First-principles data

- ordered In$_{0.5}$Al$_{0.5}$N (Cm, monoclinic), (010) slab, film thickness 6.6 Å: r2SCAN EA 4.02 eV
- CrB-type CaSi (Cmcm), Sb substituting for Si, 25% Sb: r2SCAN+D3(BJ) (remark: doubtful: the average over energy may be far from the value at the Fermi level itself, and can even change the other way) electronic DOS in a window of about ±0.4 eV centered on the Fermi energy 0.416 states/eV per atom
- W4GaS8 (F-43m), (001) surface, 4.9 Å film: PBE electron work function 4.38 eV
- BaFe$_2$Al$_9$ (P6/mmm, hexagonal): r2SCAN electronic DOS in a window of about ±0.4 eV centered on the Fermi energy 0.572 states/eV per atom
- PaPt$_3$ (P6$_3$/mmc, hexagonal), (0001) slab, film thickness 7.5 Å: PBEsol specific surface energy 1.55 J m-2
- dyscrasite (Ag$_3$Sb) (Pmm2, orthorhombic): PBE+D3(BJ) electronic DOS in a window of about ±0.4 eV centered on the Fermi energy 0.305 states/eV per atom
- tetragonal GeAs, (100) slab, film thickness 13.1 Å: PBE specific surface energy 0.56 J m-2
- NaMnO$_2$ (P$\bar{1}$, triclinic): r2SCAN highest spin magnetic moment among all atomic sites 3.659 Bohr magnetons; vs lab value: ordered moment = 2.92 μB (for Mn, neutron powder diffraction)
- cassiterite (SnO$_2$), (100) slab, film thickness 7.1 Å: HSEsol ionization energy 9.14 eV; vs lab value: SnO2 (P42/mnm): ionisation energy = 8.6 eV
- GaAl4As5 (Cm), neutral H interstitial, 30-atom cell, from the pure elements: PBE+D3 (remark: doubtful: it includes the strain energy of another functional's geometry) ΔE$_f$ 1.64 eV
- ordered GaP$_{0.4}$As$_{0.6}$ (Cm, monoclinic), neutral P-site vacancy, 30-atom supercell: PBEsol (remark: doubtful: it relaxed to a cell whose proportions differ from the given one's by over 8%) computed energy gap between occupied and unoccupied states 0.000 eV
- CdHgZn$_2$Cl$_8$, nanosheet: PBE+D4+U computed band gap E$_g$ 2.70 eV
- Hf$_2$CO (R$\bar{3}$m, rhombohedral): r2SCAN (remark: doubtful: it includes the strain energy of another functional's geometry) ΔH$_f$ -1.91 eV/atom
- Li$_2$NbBiO$_6$ (R$\bar{3}$, rhombohedral): PBE (remark: doubtful: it includes the strain energy of another functional's geometry) ΔH$_f$ -1.81 eV/atom
- h-ZrRuP: WC electronic DOS in a window of about ±0.4 eV centered on the Fermi energy 0.531 states/eV per atom
- In$_3$NPAs (P3m1, trigonal), (11$\bar{2}$0) slab, film thickness 6.0 Å: PBEsol EA 4.53 eV
- NaLiNb$_2$O$_6$ (R3, rhombohedral), neutral Na-on-Li antisite defect, 40-atom supercell: r2SCAN mean radial displacement of the defect's first coordination shell (positive outward) 0.074 Å, largest displacement of a host atom 0.127 Å
- ordered Sn$_{0.1875}$Si$_{0.125}$Ge$_{0.6875}$ (Pm, monoclinic): r2SCAN ΔH$_{mix}$ relative to Sn$_5$Ge$_{11}$ (Pm) and Si$_5$Ge$_{11}$ (Pm) 13.25 meV per atom
- rutile-type ZrO$_2$ (P4$_2$/mnm, tetragonal), La on the Zr site, sublattice concentration 1/8: r2SCAN substitution energy 3.68 eV
- Zr$_2$GeSiO$_8$ (I$\bar{4}$, tetragonal): PBE volume per atom 10.4 Å3/atom
- HfZrO4 (Pc), (010) surface, 15.7 Å film: r2SCAN computed band gap E$_g$ 4.25 eV
- ordered Ge$_{0.5}$Si$_{0.5}$O$_2$ (P2$_1$/c, monoclinic), (010) slab, film thickness 8.6 Å: vdW-DF-cx (remark: doubtful: it includes the strain energy of another functional's geometry) specific surface energy 1.37 J m-2
- ordered Cd$_{0.5}$Zn$_{0.5}$Te (R3m, rhombohedral), (11$\bar{2}$0) slab, film thickness 6.8 Å: PET-OMat-S (machine-learned potential) specific surface energy 0.21 J m-2
- Au, (111) slab, film thickness 11.8 Å: EAM (force field) specific surface energy 0.53 J m-2; vs lab value: Au (Fm-3m): mean surface energy = 1.41 J/m² (at melting point, in vacuum, zero creep)